compound & space group & system & theory & remark & result & expt. \\
\hline
trigonal AlGaN$_{2}$ & #156 & neutral Al-on-Ga antisite defect (Al$_{Ga}$) (site 2 of 2), periodic cell with 32 atoms & optB88-vdW & - & calculated largest energy gap near the Fermi level 2.970 eV; calculated electronic gap between occupied and empty levels 2.970 eV & - \\
orthorhombic Ga$_{3}$AlP$_{4}$ & #25 & In replacing Ga (In$_{Ga}$) (site 2 of 2), 1/12 substitution & HSE06@PBE & - & calculated largest energy gap near the Fermi level 2.259 eV; calculated electronic gap between occupied and empty levels 2.259 eV & - \\
Zr2GeSiO8 & I-4 & - & DFT (PBEsol) & - & calculated largest energy gap near the Fermi level 3.928 eV; calculated electronic gap between occupied and empty levels 3.928 eV & - \\
CdZnO2 & P3m1 & - & PBE0 & - & calculated largest energy gap near the Fermi level 1.849 eV; calculated electronic gap between occupied and empty levels 1.849 eV & - \\
MgSc2Se4 & I41/amd & - & AM05 & - & calculated largest energy gap near the Fermi level 1.028 eV; calculated electronic gap between occupied and empty levels 1.028 eV & MgSc2Se4 (Fd-3m): band gap 2.3 eV (powder, optical absorption) \\
Bi$_{2}$Sb$_{2}$SeTe$_{5}$ & - & two-dimensional (2D) nanosheet & DFT (PBE) & - & calculated largest energy gap near the Fermi level 0.644 eV; calculated electronic gap between occupied and empty levels 0.644 eV & - \\
Sn2SiGeO8 & Immm & neutral O vacancy (next to 1 Ge, 1 Si and 1 Sn), 24-atom cell & DFT (PBE) & doubtful & calculated largest energy gap near the Fermi level 1.560 eV & - \\
rhombohedral ScCrO$_{3}$ & #161 & - & DFT (LDA) & - & calculated largest energy gap near the Fermi level 1.205 eV; calculated electronic gap between occupied and empty levels 1.205 eV & - \\
cubic Al$_{3}$GaP$_{4}$ & #215 & - & PW91 & - & calculated largest energy gap near the Fermi level 1.640 eV; calculated electronic gap between occupied and empty levels 1.640 eV & - \\
trigonal W$_{2}$S$_{3}$Se & #156 & neutral Se-on-W antisite defect (Se$_{W}$) (next to 6 S), periodic cell with 24 atoms & DFT (PBE) & - & calculated largest energy gap near the Fermi level 0.423 eV; calculated electronic gap between occupied and empty levels 0.150 eV & - \\
trigonal GaAlInN$_{3}$ & #156 & neutral Al-on-Ga antisite defect (Al$_{Ga}$), periodic cell with 24 atoms & HSE06@PBE & - & calculated largest energy gap near the Fermi level 2.572 eV; calculated electronic gap between occupied and empty levels 2.572 eV & - \\
orthorhombic Ga$_{2}$AlAs$_{3}$ & #44 & Hg replacing Ga (Hg$_{Ga}$), 1/10 substitution & DFT (PBEsol) & - & calculated largest energy gap near the Fermi level 0.652 eV; calculated electronic gap between occupied and empty levels 0.000 eV & - \\